First-principles data

When Ru2CdO4 in I41/amd, #141 is calculated with DFT-r2SCAN, the volume is 11.8 Å³ per atom.
When LiBaCl3 in R-3c is calculated with r2SCAN+rVV10, the volume is 23.1 Å³ per atom.
When LaGa2 in P6/mmm is calculated with DFT-PBEsol, the volume is 23.1 Å³ per atom. As measured, it has a volume of 23.79 Å³/atom (diffraction).
When Ag2BaTe2 in I4/mmm, #139 is calculated with HSEsol, the volume is 28.2 Å³ per atom.
We ran rev-vdW-DF2 on HfLi2S3 in Immm, #71 and found that its volume is 17.3 Å³ per atom.
When Fe3Ni3Se5S3 in R3m, #160 is calculated with DFT-r2SCAN, the volume is 18.1 Å³ per atom.
When orthorhombic perovskite cesium strontium chloride is calculated with DFT-PBE, the volume is 36.6 Å³ per atom.
When Sr3CaMn2FeO10 in I4mm is calculated with DFT-r2SCAN, the volume is 11.6 Å³ per atom.
We ran DFT-PBE on WO2Cl2 (tungsten dioxydichloride) in Fmm2, #42 and found that its volume is 23.9 Å³ per atom.
We ran DFT-r2SCAN on Mn2La2I in P63/mmc, #194 and found that its volume is 29.3 Å³ per atom.
When PtMnO4 in Fdd2, #43 is calculated with r2SCAN+U, the volume is 10.0 Å³ per atom.
We ran r2SCAN+rVV10 on K2PbO3 (potassium plumbate) in C2/m, #12 and found that its volume is 16.1 Å³ per atom. Experimentally, K2PbO3 (P63/mcm) has a volume of 15.87 Å³/atom (diffraction).
When OsPtBa2N2 in P-3m1, #164 is calculated with r2SCAN+rVV10, the volume is 26.1 Å³ per atom.
We ran DFT-PBE on layered lithium cobaltate in R-3m, #166 and found that its volume is 8.2 Å³ per atom. When it is measured, the volume is 8.06 Å³/atom (diffraction).
When V2ScH7 in P4/nmm, #129 is calculated with DFT-r2SCAN, the volume is 6.7 Å³ per atom.
We ran optB86b-vdW on Cs5TlPo2S in Amm2 and found that its volume is 45.7 Å³ per atom.
We ran r2SCAN+U on Cs2NaCeI6 in Fm-3m and found that its volume is 48.5 Å³ per atom.
When HgTl2Cl4 in P4/mmm, #123 is calculated with r2SCAN+rVV10, the volume is 31.1 Å³ per atom.
We ran DFT-r2SCAN on BeGdSi in P63/mmc, #194 and found that its volume is 18.0 Å³ per atom.
We ran r2SCAN+rVV10 on Hf5Sn2Te3Se9 in Cm and found that its volume is 27.9 Å³ per atom.
When AlHTe in Pmn21, #31 is calculated with DFT-HSE06, the volume is 24.9 Å³ per atom.
When Ag2Se in Cmcm (no spin) is calculated with DFT-r2SCAN, the volume is 22.9 Å³ per atom. In experiments on Ag2Se (P212121), the volume is 19.86 Å³/atom (290 K, diffraction).
We ran DFT-r2SCAN on PtY2BaO5 in P4/mbm, #127 and found that its volume is 14.0 Å³ per atom.
When CrCs2F5 in P4/mmm, #123 is calculated with r2SCAN+U, the volume is 21.6 Å³ per atom.
When HfTa2Ge in I41/amd is calculated with DFT-PBE, the volume is 18.6 Å³ per atom.
When CoFeO5As in C2/c, #15 is calculated with r2SCAN+U, the volume is 11.9 Å³ per atom.
We ran r2SCAN+rVV10 on KGeCl3 (potassium germanium trichloride) in P212121, #19 and found that its volume is 27.8 Å³ per atom.
When Al2Li15Si3 in R3m, #160 is calculated with DFT-PBE, the volume is 15.3 Å³ per atom.
We ran DFT-r2SCAN on SrBaCs2Cl6 in Fm-3m, #225 and found that its volume is 39.5 Å³ per atom.
We ran DFT-r2SCAN on Ga11Fe2Lu2 in I4/mmm, #139 and found that its volume is 16.7 Å³ per atom.
When CrTlO3 in R3c, #161 is calculated with DFT-r2SCAN, the volume is 11.2 Å³ per atom.
When Pt3La4As2Te2 in Imm2, #44 is calculated with DFT-PBE, the volume is 25.7 Å³ per atom.